- NaFeNb2O6 (P4/mmm), at 2.5 GPa: r²SCAN magnetic moment 0.32 μB per atom
- CoCl2 (cobalt chloride), two-dimensional (2D) nanosheet, +1.2% biaxial strain in its plane: r²SCAN magnetic moment 1.00 μB per atom
- Nb2Ni2SrO9 (Aea2, #41): PBE+U magnetic moment 0.43 μB per atom
- MnMo4Si3 (I4/mcm, #140): GGA-PBE magnetic moment 0.27 μB per atom
- L12 Ni3Pd (Pm-3m): GGA-PBE magnetic moment 0.61 μB per atom; vs lab value: Ni0.75Pd0.25 (alloy, Fm-3m): saturation moment per atom = 0.59 μB
- MoFeAs8 (P-31c): GGA-PBE magnetic moment 0.00 μB per atom
- CoFe (R-3m): revPBE magnetic moment 2.06 μB per atom; vs lab value: CoFe (Pm-3m): saturation moment per atom = 2.5 μB (0 K)
- SbVS4 (P-6m2, #187): r²SCAN+rVV10 magnetic moment 0.18 μB per atom
- CrCuKN2 (P-4m2, #115), on the lattice of KCuWN2: GGA-PBEsol magnetic moment 0.40 μB per atom
- VHfP2 (Imm2, #44): rVV10 magnetic moment 0.15 μB per atom
- CoLaAs (P6_3/mmc, #194): GGA-PBE magnetic moment 0.00 μB per atom
- MnCl2 (manganese(II) chloride), two-dimensional (2D) nanosheet: r²SCAN magnetic moment 1.67 μB per atom
- NiCr2O4 (Fd-3m), +4.5% biaxial strain in the (001) plane, other dimensions held: optB88-vdW magnetic moment 0.57 μB per atom; vs lab value: unstrained NiCr2O4 (spinel, Fd-3m): saturation moment per atom = 0.0471 μB
- Mn3Co3Sn2 (P4mm): SCAN (remark: not the ground state) magnetic moment 1.63 μB per atom
- V5Ca5O14 (P1, #1): r²SCAN magnetic moment 0.29 μB per atom
- Ti2RuIrO8 (Cmm2): LDA magnetic moment 0.00 μB per atom